Simulation summary

Fe3Pt2Ni3 (#47), [100]–[010] shear strain: +3% by PBE → net magnetic moment 1.43 μB/atom
NiBr2, two-dimensional crystal by LDA → net magnetic moment 0.67 μB/atom
Fe5Co2Ni3 (P2/m) by PBE → net magnetic moment 1.74 μB/atom
CuZrO3 (R3) by WC (remark: not the ground state) → net magnetic moment 0.00 μB/atom
NdS (Fm-3m), -1% biaxial strain in the (001) plane by PBEsol → net magnetic moment 1.82 μB/atom
CuCo2CrO4 (#12) by LDA → net magnetic moment 0.51 μB/atom
CoNiAl2 (#63) by LDA → net magnetic moment 0.00 μB/atom
rhombohedral BiFeO3 (#161), biaxially strained by -4.5% in the (0001) plane by PBEsol (remark: not the ground state) → net magnetic moment 0.65 μB/atom; vs experiment: BiFeO3 (perovskite): saturation moment per atom = 0.01 μB (in a saturating field, 5 K, weak ferromagnetism of canted antiferromagnet, epitaxial film, SQUID magnetometry)
LaCrGe3 (P63/mmc) by WC → net magnetic moment 0.25 μB/atom; vs experiment: saturation moment per atom = 0.24 μB (hexagonal, magnetization)
LiMnF4 (#60) by r²SCAN → net magnetic moment 0.67 μB/atom
Co6TiSiGe5 (P6mm), +1.5% uniaxial strain along [0001], other dimensions held by LDA → net magnetic moment 0.00 μB/atom
MnFePdNi5 (#25) by BLYP → net magnetic moment 1.19 μB/atom
MnSe (P63/mmc) by LDA → net magnetic moment 0.00 μB/atom
FePtPdNi (#47), biaxially strained by -3.6% in the (001) plane by PBE → net magnetic moment 1.15 μB/atom
CaFeSi2O6 (#15), uniaxial strain ∥ [001]: -0.75% by PBEsol → net magnetic moment 0.40 μB/atom
ZnMnTe2 (#8), cell parameters taken from CdMnTe2 by PBE+U → net magnetic moment 0.00 μB/atom
NiFe7B4 (#35) by vdW-DF-cx → net magnetic moment 0.99 μB/atom
orthorhombic YCrO3, [100]–[001] shear strain: +2.4% by PBE+U (remark: not the ground state) → net magnetic moment 0.60 μB/atom
olivine LiNiPO4 by r²SCAN → net magnetic moment 0.00 μB/atom
Co2RuO4 (Imma) by HSE03 → net magnetic moment 0.39 μB/atom
CrWN2 (#187), biaxially strained by -1% in the (0001) plane by PBE → net magnetic moment 0.00 μB/atom
CoPdGeSi (#25), cell parameters taken from CoNiGeSi by PBE → net magnetic moment 0.05 μB/atom
antiperovskite Fe3ZnC by PBEsol → net magnetic moment 0.81 μB/atom
Ti2Nb3CrN6 (#156), uniaxial strain ∥ [11-20]: +2% by WC → net magnetic moment 0.18 μB/atom